LDA run on ordered In0.5Ga0.5N, (010) thin film, thickness t ≈ 12 Å (ordered-cell indices), Y substitution at the outermost In sites finished: electron affinity = 2.64 eV
LDA run on Al4Ga2Te3Se3, 2D sheet (remark: doubtful) finished: electron affinity = 3.58 eV
PBE run on diamond cubic elemental silicon (001), 10.9-Å-thick slab passivated with hydrogen finished: electron affinity = 3.84 eV
PBE+D3(BJ) run on cubic indium(III) nitride (110), 7.1 Å thick finished: electron affinity = 4.62 eV; vs observed: InN (P63mc): electron affinity = 5.7 eV
PBEsol run on monoclinic AlBN2 (010) (space group Cm, monoclinic), 6.7 Å thick finished: electron affinity = 2.84 eV
r2SCAN run on PbCdSnTe3 (space group P3m1), (11-20) surface, 8.8 Å film finished: electron affinity = 4.07 eV
PBE run on Pd2TeSe3, sheet (remark: doubtful) finished: electron affinity = 4.01 eV
LDA run on monoclinic SnPtS2Se2 (space group Pm, monoclinic), 2D sheet, 1L (remark: doubtful) finished: electron affinity = 4.71 eV
PBE+D3 run on BiSbTe3, 2D sheet finished: electron affinity = 4.43 eV
PBE0@PBE run on CsCl-type potassium iodide (110), 6.1 Å thick finished: electron affinity = 1.44 eV; vs observed: KI (Fm-3m): electron affinity = 1.2 eV
HSEsol run on As2Se3, sheet finished: electron affinity = 4.32 eV
PBEsol run on WSeTe, 2D sheet finished: electron affinity = 3.44 eV
PBE run on orthorhombic HgGeSe2 (100) (space group Pmn2_1, orthorhombic), 5.9 Å thick finished: electron affinity = 4.63 eV
PW91 run on polar orthorhombic zirconium oxide (100), 10.5 Å thick finished: electron affinity = 3.75 eV; vs observed: ZrO2 (phase not stated): electron affinity = 2.5 eV
r2SCANh+D4 run on beta-indium(II) selenide (space group P6_3/mmc, hexagonal), 2D sheet, thickness of 2 layers finished: electron affinity = 4.22 eV; vs observed: InSe (layered, R3m): electron affinity = 4.45 eV (few layers)
SCAN run on MgO (space group Fm-3m), (001) surface, 8.5 Å film finished: electron affinity = 1.25 eV; vs observed: MgO (Fm-3m): electron affinity = 1 eV
PBE run on trigonal Zn3SeTe2 (11-20) (space group P3m1, trigonal), 4.3 Å thick finished: electron affinity = 3.18 eV
HSE06@PBE run on monoclinic In5GaSe6 (space group Cm, monoclinic), 2D sheet, thickness of 2 layers (remark: doubtful) finished: electron affinity = 4.32 eV
r2SCAN run on orthorhombic cadmium(II) chloride (001) (space group Pnnm, orthorhombic), 7.8 Å thick finished: electron affinity = 4.60 eV
HSEsol run on rhombohedral ordered Mg0.75Zn0.25O (11-20) (space group R-3m, rhombohedral), 4.5 Å thick finished: electron affinity = 3.05 eV
PW91 run on InGa2P2As (space group Imm2), (010) surface, 6.0 Å film finished: electron affinity = 4.69 eV
revPBE+D3(BJ) run on rhombohedral ordered Mg0.5Cd0.5Se (11-20) (space group R3m, rhombohedral), 6.4 Å thick finished: electron affinity = 3.60 eV
PBE run on trigonal Cd2AsCl (11-20) (space group P3m1, trigonal), 6.7 Å thick finished: electron affinity = 4.24 eV
PBE run on monoclinic ordered In0.4Ga0.2Al0.4P (010) (space group Cm, monoclinic), 4.0 Å thick finished: electron affinity = 3.66 eV